Ta2Co3Al3 (P4mm); LDA; theoretical bandgap: 0.00 eV
monoclinic Cu₂₁Ir₂Ni (P2/m); PET-OMat-S (machine-learned potential); mean atomic volume: 12.1 Å3/atom
trigonal Ti₆CO₂ (P3̄1m); HSE06; density of electronic states g(E) within roughly 0.2 eV on either side of the Fermi level: 0.523 states/eV per atom; G_Hill: 62.96 GPa; Young's modulus E in the Hill approximation: 171.5 GPa; elastic stiffness constant C11: 337.7 GPa; elastic stiffness constant C12: 153.9 GPa; elastic stiffness constant C13: 129.2 GPa
orthorhombic ZrAg₃KSe₂S₂ (Cmm2), +2% biaxial strain in the (001) plane; HSE06; theoretical bandgap: 2.15 eV
BP (P63/mmc); rev-vdW-DF2; mean atomic volume: 17.2 Å3/atom; vs lab value: BP (F-43m): volume 11.77 Å³/atom (diffraction)
orthorhombic Zn₄CaBaAs₄ (Cmmm); r2SCAN; density: 5.589 g/cm^3; average nearest-neighbor distance: 2.715 angstrom; unit-cell parameter a: 5.739 angstrom; lattice parameter b: 13.46 angstrom; c: 5.682 angstrom; average distance from the Zn site to its 8 nearest neighbors: 2.705 angstrom
tetragonal InCu₂BS₄ (I4̄); r2SCAN; formation energy: -0.53 eV/atom
tetragonal Ga₃Cr (I4/mmm); r2SCAN+rVV10 (remark: not the ground state; doubtful: it includes the strain energy of another functional's geometry); formation energy: 0.00 eV/atom
tetragonal AlInIr₂Ti₂Mg₂ (P4̄m2); GW (G0W0@PBEsol); theoretical E_g (direct): 1.322 eV; optical transition energy (median): 2.940 eV
triclinic C₅₂H₄₆O₄ (P1̄); TM (remark: doubtful: it includes the strain energy of another functional's geometry); formation energy: -0.08 eV/atom
monoclinic MgCa₃Te₄O₁₆ (C2); r2SCAN; theoretical E_g (direct): 2.449 eV
monoclinic ordered Ba₀.₅Sr₀.₅O₂ (C2/m); PBEsol; G_Hill: 29.24 GPa; Young's modulus E in the Hill approximation: 75.23 GPa; optical transition energy (median): 9.319 eV; ν_H: 0.286; polycrystalline P-wave velocity: 4.340 km/s
tetragonal Al₈Ga₄AuPtLa₂ (I4/mmm); r2SCAN+rVV10; theoretical bandgap: 0.00 eV
monoclinic C₇H₅ClO₂ (P2₁); HSE06+D3; theoretical bandgap: 3.21 eV
monoclinic PtVSe₃Te (C2/m); rev-vdW-DF2; mean atomic volume: 22.2 Å3/atom
HfNb2CrC4 (C2/m); HSE06; formation energy: -0.54 eV/atom